Computed values

r2SCAN predicts that VPt (P4/mmm) (remark: without LO-TO splitting) has a highest Γ-point phonon frequency of 235 cm^-1. r2SCAN predicts that cubic cadmium sulphide (#216) (+1.6% axial strain in the [111] direction) has a lattice parameter a of 5.890 Å, a crystal density of 4.698 g cm⁻³, a ⟨dNN⟩ of 2.549 Å, a d_min(S–first shell) of 2.549 Å, a first-shell S bond distance (max.) of 2.555 Å and an average transverse strain of -0.497 %. Measurements on unstrained CdS (cubic, F-43m) find a density of 4.82 g/cm³. Measurements on unstrained CdS (zincblende, F-43m) find a = 5.825 Å (298 K). PBEsol predicts that Sr2AgAu3Al6 (#187) has a K0 of 85 GPa. AM05 predicts that Ba3PtO4 (I4/mmm) (remark: doubtful) has a directionally averaged hole effective mass (harmonic mean) of 2.570 m₀. HSE06 predicts that MnZn5 (Cmmm) has a cell volume per atom of 15 Å3/atom. PBEsol gives HfMoSi (#189) a stiffness matrix element C33 of 262.4 GPa, a stiffness matrix element C44 of 118.0 GPa, a ν (Hill average) of 0.291, a polycrystalline longitudinal elastic wave velocity vl of 5.578 km/s, a speed of sound (shear waves, polycrystal) of 3.030 km/s and an elastic Debye temperature θD of 398.3 K. HISS predicts that W2PtPd3 (Pmm2) has a cell volume per atom of 15 Å3/atom. HSE06 predicts that ZrVSn (P4/nmm) (on the lattice of ZrTiSn) has a calculated energy band gap of 0.0 eV. PBEsol predicts that ZrGa2-type TiAl2 (remark: without LO-TO splitting) has a highest Γ-point phonon frequency of 357 cm^-1. TM predicts that AgPt2Zn (#119) has a mean density of states in a window of roughly ±0.2 eV centred on EF of 0.543 states/eV per atom and a mean Fermi velocity ⟨vF⟩ of 4.734 10⁵ m/s. PBEsol gives ordered CaSe0.75Te0.25 (#139) a lowest optical phonon frequency at Γ (imaginary shown as negative) of 68.79 cm^-1, a relative permittivity εr (electronic contribution, averaged over directions) of 6.116, a long-wavelength refractive index n∞ averaged over polarisation directions of 2.473 and a Δn (ne − no) of -0.001. LDA gives Co4Pt5 (#139) a magnetic moment per atom of 1.0 Bohr magnetons per atom. r²SCAN+D3(BJ)-ATM gives IrPS (#198) a heat of formation of -0.9 eV atom⁻¹. PBEsol gives monoclinic V6C5 (#12) a mean density of states in a window of roughly ±0.4 eV centred on EF of 0.469 states/eV per atom, a G_Hill of 189.6 GPa, a Hill-averaged Young's modulus of 455.9 GPa, a ν (Hill average) of 0.203, a polycrystalline longitudinal elastic wave velocity vl of 9.348 km/s and a speed of sound (shear waves, polycrystal) of 5.709 km/s. PET-MAD-S 1.6 (machine-learned potential) predicts that bismuth(III) selenide (Bi2Se3) (#11) ((100) biaxial strain, ε∥ = -4.5%, ε⊥ = 0) has an E(ε) − E(0) of 30.52 meV atom⁻¹ and a half-trace of the in-plane stress tensor (compression negative) of -3.774 GPa. r2SCAN predicts that Ag2CdGeTe4 (#82) has a cell volume per atom of 32 Å3/atom. HISS gives MgRuIn (#47) a mean density of states in a window of roughly ±0.2 eV centred on EF of 0.384 states/eV per atom, a mean Fermi velocity ⟨vF⟩ of 7.096 10⁵ m/s, a G_Hill of 47.92 GPa, a Hill-averaged Young's modulus of 124.0 GPa, a ν (Hill average) of 0.293 and a polycrystalline longitudinal elastic wave velocity vl of 4.955 km/s. r2SCAN predicts that Bi2O2Te (I4/mmm) (+1% uniaxial strain along [001]) (remark: without LO-TO splitting) has a highest Γ-point phonon frequency of 394 cm^-1. LDA predicts that RbBrCl2 (#166) has a directionally averaged hole effective mass (harmonic mean) of 1.434 m₀, a G_Hill of 9.10 GPa, a Hill-averaged Young's modulus of 23.98 GPa, a stiffness matrix element C11 of 38.09 GPa and a stiffness matrix element C12 of 17.43 GPa. HSE06 gives Pd2CoAu (#123) a mean density of states in a window of roughly ±0.2 eV centred on EF of 0.487 states/eV per atom, a DOS spin polarization near EF of -54.65 %, a G_Hill of 21.48 GPa, a Hill-averaged Young's modulus of 61.09 GPa, a stiffness matrix element C11 of 148.8 GPa and a stiffness matrix element C12 of 117.0 GPa. HSE12s gives L12 Cu3Al a calculated energy band gap of 0.0 eV. LDA gives KAlS2 (#115) a cell volume per atom of 25 Å3/atom. PBEsol predicts that ordered ZnTe0.75Se0.25 (#38) has a heat of formation of -0.4 eV atom⁻¹. LDA (VWN) predicts that SrZn2In (#216) has a mean density of states in a window of roughly ±0.2 eV centred on EF of 0.364 states/eV per atom. PBEsol+D3(BJ) predicts that elpasolite Cs2KCuF6 ((111) biaxial strain, ε = -2.4%) has a magnetic moment per atom of 0.2 Bohr magnetons per atom. PET-MAD-S 1.6 (machine-learned potential) gives AlB2-type magnesium diboride a cell volume per atom of 9 Å3/atom. As measured, MgB2 (P6/mmm) has a volume of 9.68 Å³/atom (diffraction). r2SCAN predicts that PdAu3 (#25) has an intrinsic resistivity at 300 K of 3 μΩ cm. r2SCAN predicts that RhCu (R-3m) (on the lattice of PtCu) has a DOS spin polarization near EF of -38.10 % and a maximum spin magnetic moment on a single atom of 0.516 Bohr magnetons. HSE06 gives KSr2AsO (#123) a heat of formation of -1.5 eV atom⁻¹. rVV10 gives PdNb2Te6 (C2/m) a cell volume per atom of 28 Å3/atom. PET-OMat-S+D3(BJ) (machine-learned potential) predicts that Ba3Mg2Cu2As4 (#164) has a G_Hill of 35.83 GPa, a Hill-averaged Young's modulus of 87.57 GPa, a stiffness matrix element C11 of 102.4 GPa, a stiffness matrix element C12 of 31.73 GPa, a stiffness matrix element C13 of 27.76 GPa and a stiffness matrix element C33 of 93.60 GPa. vdW-DF2 predicts that TiPd2 (I4/mmm) (+3% uniaxial strain along [100], other dimensions held) (remark: without LO-TO splitting) has a highest Γ-point phonon frequency of 182 cm^-1.